Compound & Space group & Case & Functional & Calculated band gap E$_{g}$ [eV] & lab value \\
\hline
Zr3CN & R-3 & (0001) surface, 15.8 Å film & GGA-PBE & 0.00 & - \\
K2NiF4-type RuBa$_{2}$O$_{4}$(001) slab & - & 13.3 Å film & GGA-PBEsol & 0.00 & - \\
LaNaO$_{2}$(110) slab & I4$_{1}$/amd, #141 & 8.5 Å film & HSEsol & 2.86 & - \\
alumotantite (TaAlO$_{4}$) & - & (010) surface, 11.3 Å film & r²SCAN & 3.89 & - \\
SnMgN$_{2}$(11-20) slab & R3m, #160 & 3.4 Å film & r2SCAN+rVV10 & 1.48 & bulk SnMgN2 (alloy, Fm-3m): band gap 2.3 eV \\
PtZrGe$_{2}$(100) slab & Pmn2$_{1}$, #31 & 8.2 Å film & PW91 & 0.00 & - \\
Al$_{3}$SbAs$_{2}$ & P3m1, #156 & - & r2SCAN+D3(BJ) & 1.08 & - \\
P2TaNbO8 & Immm & - & r²SCAN & 0.00 & - \\